Crystal, Case, expt., Method, Remark, Highest optical phonon frequency at Γ [cm⁻¹]
rock-salt indium mononitride, biaxially strained by +1.6% in the (001) plane, "InN (F-43m): highest zone-centre phonon = 457 cm⁻¹ (film, Raman scattering)", MACE-MPA-0 (machine-learned potential), without LO-TO splitting, 269